Calculated properties

When Ba2ZrVS6 (space group P-3m1) is calculated with SevenNet-l3i5 (machine-learned potential), the cell volume per atom is 24.4 Å³/atom. When CaY2CrO6 (space group No. 148) ((0001) plane strained biaxially by -2%) is calculated with PET-OMat-S (machine-learned potential), the cell volume per atom is 12.7 Å³/atom. We ran DFT-PBEsol on HfSi2O6 (space group No. 21) (at 3 GPa) and found that its cell volume per atom is 16.5 Å³/atom. When RbCdCl3 (rubidium cadmium trichloride) (space group No. 186) is calculated with DFT-r2SCAN, the cell volume per atom is 29.0 Å³/atom. Experimentally, RbCdCl3 (Pnma) has a volume of 26.90 Å³/atom (diffraction). When SnSi2O6 (space group No. 5) ((010) plane strained biaxially by +2.4%) is calculated with MACE-MPA-0 (machine-learned potential), the cell volume per atom is 15.5 Å³/atom. When L11 CoPt (ferromagnetic) is calculated with DFT-PBE, the cell volume per atom is 13.6 Å³/atom. Measurements on CoPt (P4/mmm) find a volume of 13.34 Å³/atom (diffraction). When Bi4PO4I (space group No. 12) is calculated with SevenNet-0 (machine-learned potential), the cell volume per atom is 19.8 Å³/atom. When Mg5Cd3S8 (space group No. 16) is calculated with PET-MAD-S 1.6 (machine-learned potential), the cell volume per atom is 23.6 Å³/atom.